First-principles data

HSE06 run on GeSb2SeTe3 in R3m, sheet, 1 layer finished: theoretical band gap = 0.45 eV
PBE+D3 run on orthorhombic HgCd2F6(100) surface in Immm, film 5.8 angstroms in thickness finished: IP = 6.66 eV
GGA-PBEsol run on Ge-I finished: atomic volume = 22.8 Å³/atom [experiment: volume = 22.63 Å³/atom (298 K, diffraction)]
PET-OMat-S (machine-learned potential) run on MgCu4Sn in F-43m, neutral Sn vacancy, 24-atom cell, from the pure elements finished: defect formation enthalpy ΔHf = 1.79 eV
GGA-PBE run on In2Bi in P-6m2 finished: near-Fermi-level density of states (DOS, window half-width ≈ 0.4 eV) = 0.466 states/eV per atom
SevenNet-l3i5+D3(BJ) (machine-learned potential) run on zinc-blende GaAs(110) surface, film 8.0 angstroms in thickness finished: surface energy = 0.80 J/m² [experiment: surface energy = 0.86 J/m² (zinc-blende, (110) face)]
GGA-PBEsol run on cubic SrSi2(001) surface, film 4.9 angstroms in thickness finished: electron work function = 3.29 eV
GGA-PBE run on LiBC5, (010) film, about 12 Å thick ({10-10} on the underlying hexagonal axes), with Ge for the outermost C finished: theoretical band gap = 0.00 eV
GGA-PBEsol run on Hf2TaC3 in P-3m1, neutral C vacancy (next to 6 Hf), 24-atom cell finished: near-Fermi-level density of states (DOS, window half-width ≈ 0.4 eV) = 0.236 states/eV per atom
GGA-PBEsol run on trigonal ordered In0.5Al0.5Sb(11-20) surface in P3m1, film 4.5 angstroms in thickness finished: CBM depth below vacuum = 3.78 eV
HSE06 run on CaF2, (111) slab, approximately 9 Å thick, with Br on the outermost F sites finished: IP = 8.28 eV
GGA-PBE run on FeNi, (110) slab, t_film ≈ 9 Å, surface ∥ parent {100}_cubic finished: electron work function = 4.59 eV